{"compound": "YAB (YAl3(BO3)4)", "space_group": "R32", "method": "DFT-HSE06", "isotropic modulus of rigidity [GPa]": 91.3, "effective isotropic Young modulus Y [GPa]": 238, "effective isotropic Poisson ratio": 0.305, "c11 [GPa]": 417, "c12 [GPa]": 212, "c13 [GPa]": 97.2, "lab value": "C11 = 404.7 GPa (295 K, ultrasonic pulse-echo), C12 = 211.4 GPa (295 K, ultrasonic pulse-echo), C13 = 97.5 GPa (295 K, ultrasonic pulse-echo)"}